Simulation summary

[r2SCAN] Ti3AlN (P4/mbm): total magnetic moment per atom = 0.00 Bohr magnetons per atom
[r2SCAN] Mg3SeS2 (P-3m1), (01-12) surface: E_vac − E_VBM = 5.21 eV
[r2SCAN] Zr4Cu3 (I4/mmm): modulus of rigidity = 43 GPa, Young's modulus (Y) = 115 GPa
[r2SCAN+rVV10] Sc4Co3Cu (P4/mmm) (remark: 48% if the elements aren't told apart): proportion of the equilibrium particle surface occupied by the dominant facet type = 30 %
[r2SCAN] ZrN (P6_3/mmc): modulus of rigidity = 160 GPa, Young's modulus (Y) = 396 GPa [measured: ZrN (cubic rocksalt, Fm-3m): shear modulus = 157 GPa; ZrN (fcc, Fm-3m): Young's modulus = 510 GPa]
[r2SCAN] Na15Ge4 (I-43d), (110) surface: surface energy per unit area = 0.32 J m⁻²
[r2SCAN+rVV10] Bi24NbSb7Se48 (P1): D_calc = 6.93 g/cm3, E_hull (compound itself excluded from the hull) = 50 meV per atom, cohesion energy = 3.09 eV atom⁻¹, electronic density of states at the Fermi level N(EF) = 0.00 per eV per atom
[r2SCAN] half-Heusler NiZnSb, H_i center: binding energy of a single interstitial H atom = -0.79 eV, relaxation volume Ω_rel of an interstitial hydrogen atom = 4.8 Å3, change in total magnetic moment of the cell on adding one H atom = 0.00 μ_B
[r2SCAN] Sc2Zr3Ge4 (Pnma): modulus of rigidity = 53 GPa, Young's modulus (Y) = 136 GPa
[r2SCAN+U] Ag2CuFeO4 (C2/m): D_calc = 6.66 g/cm3, E_hull (compound itself excluded from the hull) = 37 meV per atom, electronic density of states at the Fermi level N(EF) = 0.28 per eV per atom
[RPBE] Sc2NiSi3 (P2_1/m), (0 0 1) slab: RPBE adsorption energy of H = -0.21 eV
[r2SCAN] CoNiAl2 (P4/mmm): modulus of rigidity = 105 GPa, Young's modulus (Y) = 263 GPa
[r2SCAN] Zr2CTe (P6_3/mmc): surface energy of the most stable facet and termination = 0.92 J m⁻², Φ (lowest-energy face, lowest-energy termination) = 5.15 eV
[r2SCAN] Ti2SnO6 (P-31m): elongation ratio of the Wulff shape = 1, flatness of the minimum-surface-energy crystal shape = 1.22, proportion of the equilibrium particle surface occupied by the dominant facet type = 73 %, mean specific surface energy of the Wulff polyhedron = 0.98 J m⁻², E_f of a 5 nm nanoparticle = -2.720 eV atom⁻¹, equilibrium morphology sphericity = 0.92
[r2SCAN+rVV10] Hg2BeTe3 (Cc), elements: metals: lowest antisite pair formation energy = 0.24 eV
[r2SCAN] Pd4AuB (C2/m): incompressibility = 168 GPa
[r2SCAN] Hf4FeN2 (Cmcm) (remark: the magnetic order is undecided): maximum local magnetic moment = 1.31 μ_B, magnetization = 0.00 T, magnitude of the spin polarization at the Fermi level = 0.00 %, lowest energy among non-FM spin configurations, referenced to FM = -3 meV per magnetic atom
[r2SCAN+rVV10] Zr3Si (P4_2/n): total magnetic moment per atom = 0.00 Bohr magnetons per atom
[optB86b-vdW] GeAs4Se7 (P-3m1): atomic volume = 22.9 Å3/atom
[HSE06] Cd3BeTe4 (I-42m): computed bandgap energy = 2.07 eV
[HSE06] CsNaSi2O5 (Pna2_1): computed bandgap energy = 6.34 eV
[r2SCAN+U] NiGeO2 (P2_1), neutral V_O center, O-rich: defect formation energy = 4.08 eV
[the study of adsorption in HSE06+D4 (starting from r2SCAN's structures)] ScTi2N3 (Immm), (0 1 0) slab: chlorine adsorption energy E_ads at the HSE06-D4 level = -2.08 eV
[r2SCAN] zinc-blende MgS: incompressibility = 60 GPa [measured: MgS (Fm-3m): bulk modulus = 78.9 GPa (powder, high-pressure equation of state)]
[r2SCAN] BaMg5Hg2 (Immm): total magnetic moment per atom = 0.00 Bohr magnetons per atom
[r2SCAN+rVV10] La3Pt4In7 (C2/m), (0 0 1) slab: surface energy per unit area = 1.15 J m⁻²
[HSE06] YBi2O4Cl (P4/mmm): computed bandgap energy = 2.40 eV [measured: band gap = 2.5 eV (powder, diffuse reflectance)]
[r2SCAN] Co2N (Pnnm): D_calc = 7.97 g/cm3, E_hull (compound itself excluded from the hull) = 197 meV per atom, cohesion energy = 4.56 eV atom⁻¹, electronic density of states at the Fermi level N(EF) = 0.30 per eV per atom [measured: density = 7.66 g/cm³ (X-ray density)]
[r2SCAN] ordered Ge0.1875Si0.8125 (P1), F_i center (remark: may include the filling of a band, with the framework broken): binding energy of a single interstitial F atom = 1.54 eV
[r2SCAN] Ti4VGe3 (P-31m): total magnetic moment per atom = 0.07 Bohr magnetons per atom
[HSE06] Zn3BeS4 (I-42m): computed smallest valence-to-conduction band separation at the same k-point = 3.92 eV, D_calc = 3.77 g/cm3, E_hull (compound itself excluded from the hull) = 16 meV per atom
[r2SCAN] Zr4BN3 (Pm-3m): D_calc = 6.88 g/cm3, E_hull (compound itself excluded from the hull) = 21 meV per atom, cohesion energy = 7.07 eV atom⁻¹, electronic density of states at the Fermi level N(EF) = 0.30 per eV per atom